First-principles data

Q: What does HSE06 give for CrMnAs2 (Pmn21) (+1% biaxial strain in the (100) plane, other dimensions held) (remark: doubtful: it relaxed to a cell whose proportions differ from the given one's by over 8%)?
A: The magnetic moment is 1.75 μB/atom.

Task: estimate the MACE-MPA-0 (machine-learned potential) result for hexagonal Cr2 Mo1 N4 V1 (No. 187).
Answer: volume 8.9 Å³/atom

Task: estimate the PET-OMat-S (machine-learned potential) result for hexagonal As2 Ni1 W1 (No. 194) (on the lattice of NiWP2).
Answer: shear modulus (Hill average) 100.0 GPa, Young's modulus (Hill average) 269.7 GPa, elastic constant C11 376.9 GPa, elastic constant C12 235.2 GPa, elastic constant C13 262.7 GPa and elastic constant C33 403.1 GPa

Q: What does HSE06 give for trigonal Se2 Te2 Ti1 Zr1 (No. 164)?
A: The density of states within about 0.2 eV of the Fermi level is 0.277 states/eV per atom.

Task: estimate the PET-OMat-S (machine-learned potential) result for tetragonal Co1 Nb1 Pt2 (No. 123).
Answer: bulk modulus 239 GPa

Q: What does MACE-MPA-0 (machine-learned potential) give for cubic Cu4 N1 (No. 221) (on the lattice of Co4N)?
A: The bulk modulus is 257 GPa.

Task: estimate the PBEsol result for tetragonal Al3 Ru4 W1 (No. 139) (remark: without LO-TO splitting).
Answer: highest zone-center phonon 374 cm-1

Task: estimate the r2SCAN result for 8H-silicon carbide (-0.8% biaxial strain in the (11-20) plane).
Answer: volume 10.2 Å³/atom
As measured, unstrained SiC (8-layer polytype, P63mc) has a volume of 10.34 Å³/atom (diffraction).

Q: What does PBEsol give for orthorhombic Ni4 Pt3 (No. 71) (spins alternating (010) planes)?
A: The volume is 12.5 Å³/atom.

Task: estimate the rev-vdW-DF2 result for rhombohedral cadmium selenide (No. 166).
Answer: electron effective mass 0.11 m_e
In experiments on CdSe (P63mc), the electron mass is 0.13 m_e (at Γ).

Q: What does SevenNet-l3i5 (machine-learned potential) give for orthorhombic Cu1 Mg2 Zr1 (No. 63)?
A: The elastic Debye temperature is 267.6 K.

Q: What does mBJ give for rhombohedral F6 Rb3 Sb1 (No. 146) (+2% biaxial strain in the (0001) plane)?
A: The computed band gap is 6.09 eV.